Computed values

r²SCAN gives Co2IrPt [R-3m, no. 166] a volume of 13 Å³ per atom.
r²SCAN predicts that W2MnNi9 [P4/mmm] has a volume of 12 Å³ per atom.
r²SCAN predicts that tychite (C4Mg2Na6O16S) has a volume of 11 Å³ per atom. Measurements on it find a volume of 11.59 Å³/atom (298 K, diffraction).
r²SCAN gives CaPdSi2 [Cmcm] a volume of 19 Å³ per atom.
r²SCAN predicts that MgPt3Sn4Sr2 [P-4m2, no. 115] has a volume of 24 Å³ per atom.
r²SCAN gives Ag3CrTi3S8 [R-3m] a volume of 19 Å³ per atom.
r²SCAN gives CCr3Ta3 [Fd-3m, no. 227] a volume of 13 Å³ per atom.
r2SCAN+U gives NaO5SiU [C2/c, no. 15] a volume of 14 Å³ per atom.
r²SCAN predicts that Cs2EuF6Rb [P2_1/c, no. 14] has a volume of 23 Å³ per atom.
r²SCAN predicts that MnSi2VY [I-4m2, no. 119] has a volume of 17 Å³ per atom.
r2SCAN+U predicts that NiO24P6V3 [P1, no. 1] has a volume of 12 Å³ per atom.
r2SCAN+rVV10 predicts that As2Cl3Hg3Tl [Pbcm, no. 57] has a volume of 26 Å³ per atom. Measurements on As2Cl3Hg3Tl (Pbcm) find a volume of 26.42 Å³/atom (diffraction).
r2SCAN+rVV10 predicts that Ce5CmP6 [C2/m, no. 12] has a volume of 25 Å³ per atom.
r²SCAN gives FeGeTi [P-62m, no. 189] a volume of 14 Å³ per atom.
r2SCAN+U predicts that Br8Na2PuU [P2/m, no. 10] has a volume of 35 Å³ per atom.
r2SCAN+rVV10 predicts that C3H6N2O4 [P21/c] has a volume of 9 Å³ per atom. When it is measured, the volume is 9.26 Å³/atom (100 K, diffraction).
r²SCAN gives LaRh4Sn2Y [P-6m2, no. 187] a volume of 20 Å³ per atom.
r²SCAN gives CaPd2Sn2 [P4/nmm] a volume of 22 Å³ per atom.
r²SCAN gives InF3 [Cmcm] a volume of 18 Å³ per atom. Measurements on InF3 (R-3c) find a volume of 15.19 Å³/atom (diffraction).
r²SCAN gives Al9Hf2Rh3 [C2/c, no. 15] a volume of 16 Å³ per atom.
r2SCAN+rVV10 gives K6Br3Cl2F [C2/m] a volume of 30 Å³ per atom.
r²SCAN predicts that Au2InSr8 [C2/m, no. 12] has a volume of 40 Å³ per atom.
r²SCAN predicts that K4NaHg3F12 [Im-3m] has a volume of 18 Å³ per atom.
r2SCAN+U gives MoNb9O25 [C2, no. 5] a volume of 14 Å³ per atom.